optB88-vdW run on B1 InN, biaxially strained by -1.6% in the (110) plane finished: calculated band gap = 0.00 eV; vs experiment: unstrained InN (P63mc): band gap 0.7 eV (photoluminescence)
HSE06 run on MgK2ZnF6 (Fm-3m) finished: calculated band gap = 8.18 eV
HSE06 run on Sc2BiS (C2/m) finished: calculated band gap = 0.00 eV
HSE06 run on Cs5HBr2F2 (C2/m) finished: calculated band gap = 4.21 eV